Computed values

At the r²SCAN level, AuMo2C (#166) shows an average volume per atom of 14 Å3/atom. At the HSE06 level, lithium hydrogen selenide (#9) (ε_[001] = -1.6%, uniaxial) shows an average volume per atom of 18 Å3/atom. According to rev-vdW-DF2, silicon tetrabromide (#217) has an average volume per atom of 39 Å3/atom. In experiments on SiBr4 (P21/c), the volume is 33.91 Å³/atom (147 K, diffraction). According to PET-OMAD-S (machine-learned potential), Cu3Pt (#47) has an average volume per atom of 12 Å3/atom. According to r²SCAN, Nb2Ta2C3 (#160) has an average volume per atom of 12 Å3/atom. According to PET-OMAD-S (machine-learned potential), LuPtP (P-6m2) has an average volume per atom of 18 Å3/atom. According to r²SCAN, PtCrS2 (#166) (remark: doubtful: it relaxed to a cell whose proportions differ from the given one's by over 8%) has an average volume per atom of 17 Å3/atom. At the HSE06 level, K2SeCl4 (#139) shows an average volume per atom of 31 Å3/atom. At the SCAN level, NbWSi (#59) shows an average volume per atom of 16 Å3/atom. At the optPBE-vdW level, V3Ta2TiN6 (#156) shows an average volume per atom of 10 Å3/atom. At the r²SCAN+rVV10 level, NiCu2Y6Mg3 (#65) shows an average volume per atom of 24 Å3/atom. According to HSE06, CaCd2Zn2Te5 (R3m) (+0.75% uniaxial strain along [0001]) has an average volume per atom of 34 Å3/atom. At the r²SCAN level, ordered Sc2Se1.5S0.5Te (#5) ((010) plane strained biaxially by -1%) shows an average volume per atom of 26 Å3/atom. According to PBEsol, ordered Mg0.5Zn0.5CuGa (#164) has an average volume per atom of 15 Å3/atom. According to r²SCAN, Ge9C (R3m) (-1.6% uniaxial strain along [0001]) has an average volume per atom of 20 Å3/atom. According to PBEsol, ordered RhGa0.25Al0.75 (#123) has an average volume per atom of 13 Å3/atom. At the HSE06 level, Nb4N5 (#87) ((001) plane strained biaxially by -0.8%) shows an average volume per atom of 11 Å3/atom. Measurements on unstrained Nb4N5 (I4/m) find a volume of 11.28 Å³/atom (diffraction). According to MACE-MPA-0 (machine-learned potential), AlRhCaSi2 (#119) has an average volume per atom of 17 Å3/atom. According to r²SCAN, Cu6NbTi (#123) has an average volume per atom of 13 Å3/atom. According to r²SCAN, TaBa2NO3 (#63) has an average volume per atom of 16 Å3/atom. At the LDA level, ordered Ba0.5Sr0.5AlGaO4 (#147) shows an average volume per atom of 14 Å3/atom. At the r²SCAN level, Lu2TiCo3 (P2/m) (remark: doubtful) shows an average volume per atom of 16 Å3/atom. According to PET-MAD-S 1.6 (machine-learned potential), Sr5BaSSe3Te2 (#8) has an average volume per atom of 33 Å3/atom. According to r²SCAN, MgSc2In (Pmmm) has an average volume per atom of 23 Å3/atom. At the LDA level, AlTi2 (#189) shows an average volume per atom of 16 Å3/atom. At the HSE06 level, zinc metagermanate (#2) shows an average volume per atom of 14 Å3/atom. According to PBEsol, NaK2IBr2 (#71) has an average volume per atom of 34 Å3/atom. According to HSE06, ScAg2Si2 (I4/mmm) has an average volume per atom of 17 Å3/atom. According to LDA, HfMnCoRh (F-43m) has an average volume per atom of 14 Å3/atom. At the HISS level, PtIr (Pmmn) shows an average volume per atom of 14 Å3/atom. At the r²SCAN level, HfMg2O4 (#12) shows an average volume per atom of 13 Å3/atom. According to PBEsol, SnBi2CaO6 (#146) has an average volume per atom of 15 Å3/atom.